Task: estimate the GGA-PBEsol result for the (11-20) face of In2PAs (P-6m2, no. 187) (film 3.9 angstroms in thickness).
Answer: vacuum work function 5.4 eV

Task: estimate the PET-OMat-S+D3(BJ) (machine-learned potential) result for substitutional Ti on the Bi site (next to 3 Bi) in sulphotsumoite (Bi3Te2S) (substitution level 1/18).
Answer: substitutional energy 1.3 eV

Q: What does HISS give for the (100) face of SrPdMnGe2 (I-4m2, no. 119) (film 6.4 angstroms in thickness)?
A: The total magnetic moment per atom is 0.8 Bohr magnetons per atom.

Task: estimate the PET-OMat-S (machine-learned potential) result for Nb5TiC6 (C2/m).
Answer: atomic volume 11 Å3/atom

Q: What does r²SCAN-L give for Ti4N (Cmmm, no. 65)?
A: The N(E) within ~0.4 eV of EF is 0.843 states/eV per atom.

Task: estimate the r2SCAN meta-GGA result for substitutional Ru on the Al site (site 1 of 3) in TiAl2 (Cmmm, no. 65) (substitution level 1/24).
Answer: N(E) within ~0.4 eV of EF 0.511 states/eV per atom

Q: What does HSE06 hybrid DFT give for Mn substituting for Ag (5-fold site) in Ag2Mo2O7 (P-1) (1 in 8) (remark: doubtful: the moment doesn't fit the electron count, so bands are partly filled on this k-mesh)?
A: The calculated largest spacing between adjacent energy levels near the Fermi level is 2.129 eV, the calculated gap between the highest occupied and lowest unoccupied levels is 0.000 eV, the net magnetic moment of the simulation cell (spin only) is 5 μ_B and the largest on-site spin moment is 4.517 μ_B.
Experiment gives undoped Ag2Mo2O7 (P-1) a band gap of 2.63 eV (diffuse reflectance).

Task: estimate the HSE06 hybrid DFT result for a neutral missing Pd atom in RuRh5Pd2 (I4/mmm, no. 139) (supercell of 32 atoms).
Answer: N(E) within ~0.4 eV of EF 0.975 states/eV per atom

Task: estimate the r2SCAN meta-GGA result for LaAu2ZnAl (F222, no. 22).
Answer: Debye temperature (elastic) 158.2 K

Q: What does WC give for the (100) face of Rh2Pd (I4/mmm, no. 139) (film 8.1 angstroms in thickness)?
A: The calculated band gap is 0.0 eV.

Task: estimate the DFT-LDA result for a neutral Al vacancy (site 1 of 4) in AgAl7 (P4/mmm) (32-atom cell, Al-rich) (remark: doubtful: it includes the strain energy of another functional's geometry).
Answer: ΔEf 0.8 eV

Task: estimate the r²SCAN+rVV10 result for neutral antisite Te on the Ni sublattice in NiTeO2 (R-3m, no. 166) (supercell size: 32 atoms, reference: pure elements) (remark: doubtful: it includes the strain energy of another functional's geometry).
Answer: ΔEf 0.9 eV